{"formula": "trigonal NbWSe3Te", "sg": "No. 156", "xc": "rVV10", "elastic constant C33 [GPa]": 56.01, "elastic constant C44 [GPa]": 10.07, "Poisson's ratio (Hill average)": 0.281}
{"formula": "TiVIr2O8", "sg": "Immm", "xc": "DFT (PBEsol)", "net moment [μB/atom]": 0.0}
{"formula": "Ga2Sb", "sg": "P63/mmc", "case": "-1.2% uniaxial strain along [0001]", "xc": "PET-OMAD-S (machine-learned potential)", "volume [Å³/atom]": 21}
{"formula": "monoclinic CrAu4", "sg": "No. 12", "case": "+1.5% biaxial strain in the (001) plane", "observed": "unstrained CrAu4 (Au4X structure, I4/m): ordered moment = 3.2 μB (for Cr, literature magnetic measurement)", "xc": "DFT (LDA)", "density of states within about 0.4 eV of the Fermi level [states/eV per atom]": 0.530, "largest spin moment on one atom [μB]": 3.388}
{"formula": "orthorhombic CsLiCdTeSe", "sg": "No. 20", "xc": "DFT (PBEsol)", "static permittivity": 11}
{"formula": "La2Zn2PSbO2", "sg": "P4mm", "case": "+3% uniaxial strain along [100], other dimensions held", "xc": "DFT (PBEsol)", "calculated band gap [eV]": 0.0}
{"formula": "tetragonal CuZn2GaTe4", "sg": "No. 121", "xc": "MVS", "calculated smallest direct gap [eV]": 2.044}
{"formula": "tetragonal ordered GaP0.25As0.75", "sg": "No. 115", "xc": "PET-OMat-S (machine-learned potential)", "mean lattice thermal conductivity at 300 K [W/(m K)]": 25.40, "lattice thermal conductivity across the c axis at 300 K [W/(m K)]": 27.32, "lattice thermal conductivity along the c axis at 300 K [W/(m K)]": 21.57, "mean lattice thermal conductivity at 300 K with a single isotope of each element [W/(m K)]": 25.85}
{"formula": "tetragonal AuSn2", "sg": "No. 140", "xc": "DFT (PBEsol)", "remark": "without LO-TO splitting", "top optical phonon [cm-1]": 139}
{"formula": "Ag3VSSe3", "sg": "R3m", "xc": "r²SCAN+rVV10", "calculated smallest direct gap [eV]": 1.019}
{"formula": "tetragonal Zn2SnS4", "sg": "No. 82", "xc": "hybrid DFT (HSE06)", "elastic Debye temperature [K]": 291.8}
{"formula": "Ge2SO3", "sg": "P21", "xc": "hybrid DFT (HSE06)", "calculated band gap [eV]": 4.2}
{"formula": "orthorhombic Ta3Ir4Cu", "sg": "No. 47", "xc": "r²SCAN+SOC", "volume [Å³/atom]": 15}
{"formula": "monoclinic AgGeNS", "sg": "No. 15", "xc": "SevenNet-l3i5+D3(BJ) (machine-learned potential)", "energy of formation [eV/atom]": 0.1}
{"formula": "monoclinic Sc4S2TeSeH4", "sg": "No. 12", "xc": "DFT (PBEsol)", "calculated band gap [eV]": 0.9}
{"formula": "rhombohedral B5PAs3Sb", "sg": "No. 160", "xc": "DFT (PBEsol)", "mean electron mass [m_e]": 0.32}
{"formula": "ZrIn6", "sg": "Fm-3m", "xc": "WC", "volume [Å³/atom]": 24}
{"formula": "HgZn3Se2Te2", "sg": "R3m", "case": "+2% uniaxial strain along [1-100]", "xc": "MACE-MPA-0 (machine-learned potential)", "energy relative to the unstrained cell [meV/atom]": 1.729, "uniaxial stress, positive in tension [GPa]": 0.986}
{"formula": "orthorhombic NbSi", "sg": "No. 62", "xc": "hybrid DFT (HSE06)", "lowest optical phonon at the zone centre (negative if imaginary) [cm⁻¹]": 131.9}
{"formula": "Ag2MgI4", "sg": "P-42m", "xc": "DFT (r2SCAN)", "lowest optical phonon at the zone centre (negative if imaginary) [cm⁻¹]": 24.46, "mean electronic relative permittivity": 3.939, "long-wavelength refractive index (mean over directions)": 1.985, "birefringence (extraordinary less ordinary index)": -0.012}
{"formula": "Sc2RuAl", "sg": "Fm-3m", "case": "on the lattice of Sc2RuCo", "xc": "HSE03+SOC", "density of states within about 0.2 eV of the Fermi level [states/eV per atom]": 0.443, "mean Fermi velocity [10⁵ m/s]": 5.115}
{"formula": "Al2BAs3", "sg": "P3m1", "case": "-0.5% uniaxial strain along [0001]", "xc": "HSEsol", "calculated smallest direct gap [eV]": 1.168}
{"formula": "rhombohedral MoW2B6", "sg": "No. 166", "xc": "PBEsol+DMFT", "largest lasting moment of a d shell in the paramagnet [μB]": 0.164, "largest instantaneous moment of a d shell [μB]": 1.747, "mass enhancement of the quasiparticles": 1.052}
{"formula": "rhombohedral ordered InP0.2Sb0.8", "sg": "No. 160", "case": "-1.5% biaxial strain in the (0001) plane", "xc": "DFT (r2SCAN)", "volume [Å³/atom]": 33}